Computed values

| compound | symmetry | system | method | remark | result | measured |
|---|---|---|---|---|---|---|
| monoclinic NaHO | P2_1/m | - | DFT (PBEsol) | - | shear modulus (Hill average) 16.56 GPa; Young's modulus (Hill average) 41.79 GPa; longitudinal speed of sound in a polycrystal 4.912 km/s; elastic Debye temperature 423.0 K | - |
| ZnTe | R3m | - | DFT (PBEsol) | - | elastic constant C33 97.82 GPa; elastic constant C44 19.98 GPa; Poisson's ratio (Hill average) 0.294; longitudinal speed of sound in a polycrystal 3.778 km/s; transverse speed of sound in a polycrystal 2.039 km/s; elastic Debye temperature 223.4 K | ZnTe (F-43m): Poisson's ratio 0.3 (isotropic average of measured elastic constants), longitudinal speed of sound 3.8 km/s (298 K); ZnTe (zinc blende, F-43m): Debye temperature 215 K (effective value from Lamb-Mössbauer factor, 67Zn Mössbauer recoil-free fraction) |
| Ga3In3AsN5 | Pm | - | PET-MAD-S 1.6 (machine-learned potential) | - | volume 15.6 Å³ per atom | - |
| LaGaO3 | Pm-3m | - | mBEEF | - | energy of formation -2.90 eV per atom | - |
| SOCl2 | P21/c | - | HSE06+D3 | - | volume 26.2 Å³ per atom | - |
| WUN4 | P4/mmm | biaxial ε_∥ = +0.5%, (001) plane | SG4 | - | volume 10.8 Å³ per atom | - |
| ordered Bi2Te2Se0.5S0.5 | P2/m | ε_[010] = -1.5%, uniaxial | r2SCAN+D3(BJ) | - | volume 32.2 Å³ per atom | - |
| AlVCu2O4 | P-3m1 | - | CHGNet 0.3.0 (machine-learned potential) | - | elastic constant C44 14.57 GPa; Poisson's ratio (Hill average) 0.385; longitudinal speed of sound in a polycrystal 5.966 km/s; transverse speed of sound in a polycrystal 2.576 km/s; elastic Debye temperature 390.5 K | - |
| Mg5Y3 | I4/mmm | - | HSE06 hybrid DFT | - | calculated band gap 0.00 eV | - |
| delta-Ni3Nb | - | - | HSE06 hybrid DFT | - | energy of formation -0.23 eV per atom | formation enthalpy -127.2 kJ/mol (powder, calorimetry) |
| PbSr2Ba3O6 | C2 | - | BLYP+D3(BJ) | - | calculated band gap 2.61 eV | - |
| ZnCaGe | P6_3/mmc | - | BEEF-vdW | - | calculated band gap 0.00 eV | - |
| InNi3Sc4 | R-3m | in the unit cell of Sc4Pd3In | DFT (PBEsol) | - | elastic constant C33 114.8 GPa; elastic constant C44 30.90 GPa; Poisson's ratio (Hill average) 0.319; longitudinal speed of sound in a polycrystal 4.471 km/s; transverse speed of sound in a polycrystal 2.305 km/s; elastic Debye temperature 290.6 K | - |
| ZnPt6Sb | P4/mmm | biaxial ε_∥ = +2.4%, (001) plane | TM | - | density of states within about 0.2 eV of the Fermi level 0.584 states/eV per atom | - |
| Bi2ZnNb6 | P-62m | - | PET-MAD-S 1.6 (machine-learned potential) | without LO-TO splitting | top optical phonon 291 cm⁻¹ | - |
| Sc4PbBaO8 | F-43m | - | DFT (PBEsol) | - | volume 14.5 Å³ per atom | - |